Calculated properties

Formula  Symmetry  System  Theory  Volume [A^3/atom]  experiment
barium lanthanum palladium arsenide (BaLaPd2As2)  P-3m1, no. 164  -  PET-OMat-S (machine-learned potential)  24.8  -
barium palladium rhodium germanide (BaPdRhGe2)  F222, no. 22  -  PBEsol  21.1  -
Ag4SF2  I4/mmm  -  r2SCAN+D3(BJ)  18.7  -
zirconium ditelluride  R-3m, no. 166  -  SCAN+rVV10  32.1  -
calcium copper telluride (CaCu2Te2)  P-3m1, no. 164  -  SevenNet-0 (machine-learned potential)  24.5  -
C4H6N2O4  P-1, no. 2  at a pressure of 1 GPa  rVV10  8.4  C4H6N2O4 (P-1) at ambient pressure: volume 9.08 Å³/atom (150 K, diffraction)
face-centered cubic hafnium  -  -  PET-MAD-S 1.6 (machine-learned potential)  22.5  Hf (P63/mmc): volume 22.35 Å³/atom (diffraction)
scandium gallium telluride (Sc5GaTe4)  I4/m, no. 87  at a pressure of 1 GPa  PBEsol  23.5  -
ordered Cd0.875Hg0.125S0.875Se0.125  R3m, no. 160  -  PET-OMAD-S (machine-learned potential)  25.2  -
In7P2AsSb4  R3m, no. 160  -  r2SCAN  31.5  -
AsP  C2/m, no. 12  at a pressure of 0.5 GPa  r2SCAN  22.4  -
Pd6PbSb  C2/m  C2/m order  r2SCAN  16.6  -
NbZrSe3Te  Pm, no. 6  biaxially strained by +3% in the (001) plane  rVV10  26.5  -
Ga3In3PAs5  R3, no. 146  +0.5% [0001] uniaxial strain  r2SCAN  25.2  -
Fe-Co-Pt compound FeCoPt5  R3m, no. 160  +1% [0001] uniaxial strain  PBEsol  14.1  -
CdCu2SiSe2Te2  C2, no. 5  -3% [001] uniaxial strain  HSE06  25.2  -
C10H10O2S2  C2/c  -  r2SCAN+rVV10  10.1  volume 10.54 Å³/atom (153 K, diffraction)
ZrSi3O8  Cmmm  -  PET-MAD-S 1.6 (machine-learned potential)  9.0  -
TaWMo3  Cm  -  EAM (force field)  16.1  -
MoRbTeO6  P-31c, no. 163  -  r2SCAN  16.9  -
Pd3In2Sn3  R-3m  at 20 GPa  HSE06  17.4  -
orthorhombic potassium dihydrogen phosphate  -  -  MACE-MPA-0 (machine-learned potential)  12.8  volume 11.85 Å³/atom (diffraction)
PdN2F14  I4/m, no. 87  biaxially strained by +3% in the (001) plane  LDA  10.8  -
Al2AgS3I  Cm, no. 8  -  PBEsol  23.7  -